compound	space group	system	functional	remark	result	experimental value
ZrHf2Nb2N5	Imm2	same cell size and shape as ZrTi2Nb2N5	DFT-r2SCAN	-	density of states N(E) averaged over approximately EF ± 0.2 eV 0.351 states/eV per atom	-
BiSbSeTe2	-	sheet	optB88-vdW	doubtful	IP 5.52 eV	-
ordered K0.5Li0.5S	P63/mmc	-	GW (G0W0@PBE)	-	computed band gap 2.69 eV	-
ordered GeSe0.5S0.5	Pmc21	+2.4% biaxial strain in (001), no Poisson relaxation	DFT-r2SCAN	-	computed Eg^dir 1.547 eV	unstrained GeSe0.5S0.5 (alloy, Pnma): smallest direct gap = 1.38 eV (polarised absorption and photoreflectance)
Hf2Si3C5	R3m	-	revTPSS	-	electron effective mass 0.69 m0	-
Co3NiSb3As5	Pm	-	PET-OMat-S (machine-learned potential)	-	ΔHf -0.20 eV atom⁻¹	-
BIn3As4	Amm2	-	DFT-PBEsol	-	computed band gap 0.00 eV	-
MgI2	-	2D slab, uniaxially strained in-plane by +1.6%, normal to a shortest lattice vector	MACE-MPA-0 (machine-learned potential)	without LO-TO splitting	highest Γ-point phonon frequency 294 cm^-1	-
VSe2	-	sheet	DFT-PBE	-	lattice parameter a 3.341 Å; nearest-neighbor distance averaged over all atoms 2.506 Å; z_max − z_min of the atomic positions 3.200 Å; shortest bond length from V to its first coordination sphere 2.506 Å; longest center-to-vertex distance in the V coordination polyhedron 2.506 Å	-
RbLuSe2	R-3m	+2.25% shear, axes [11-20] and [1-100]	revPBE+D3	-	min. optical phonon freq. at Γ (imag. as negative) 59.84 cm^-1	-
Ti	Fm-3m	-	DFT-PBE	-	B0 109 GPa	Ti (P63/mmc): bulk modulus = 107.3 GPa (300 K)
HfVSe4	Pc	-	DFT-HSE06	-	computed band gap 0.00 eV	-
PbZnS2	I4/mcm	-	PET-MAD-S 1.6 (machine-learned potential)	-	min. optical phonon freq. at Γ (imag. as negative) -58.28 cm^-1	-
Sr3VIr2O9	P63/mmc	-	PBE+U	-	lattice parameter a 5.590 Å; length of lattice vector c 14.19 Å	-
Rb3Sr	Pm-3m	-	MACE-MPA-0 (machine-learned potential)	-	B0 3 GPa	-
hexagonal WC	P-6m2	-	DFT (LDA)	without LO-TO splitting	highest Γ-point phonon frequency 631 cm^-1	-
ordered Hg0.5Zn0.5S0.5Se0.5	R3m	-2.4% uniaxial strain parallel to [0001]	DFT-PBEsol	-	lattice parameter a 4.068 Å; length of lattice vector c 19.80 Å; mass density 6.621 g/cc; nearest-neighbor distance averaged over all atoms 2.436 Å; shortest bond length from Se to its first coordination sphere 2.415 Å; longest center-to-vertex distance in the Se coordination polyhedron 2.599 Å	-
ordered W0.125Mo0.875	P2/m	biaxially strained by +1.6% in the (100) plane	MACE-MPA-0 (machine-learned potential)	-	strain energy Es 9.586 meV per atom; mean in-plane stress σ∥ (positive = tensile) 5.951 GPa	-
CoCu	P-6m2	+0.8% uniaxial strain along [11-20]	DFT-PBEsol	-	cell volume per atom 10.9 Å3/atom	-
BaLi9Co2	P6/mmm	-	LAK	-	total magnetic moment per atom 0.37 μB/atom	-
MgPbBi2	P4/mmm	+2.4% biaxial strain in (001), no Poisson relaxation	PET-OMAD-S (machine-learned potential)	-	strain energy Es 8.931 meV per atom; mean in-plane stress σ∥ (positive = tensile) 1.990 GPa	-
Ba3P2As4I4	P3m1	-	SCAN	-	density of states N(E) averaged over approximately EF ± 0.4 eV 0.620 states/eV per atom	-
CdTiO3	R3c	-	SevenNet-0+D3(BJ) (machine-learned potential)	-	cell volume per atom 11.5 Å3/atom	CdTiO3 (Pna21): volume = 11.03 Å³/atom (diffraction)
NbCrCN	P3m1	+2% biaxial strain in the (11-20) plane	SevenNet-l3i5 (machine-learned potential)	-	strain energy Es 9.997 meV per atom; mean in-plane stress σ∥ (positive = tensile) 5.822 GPa	-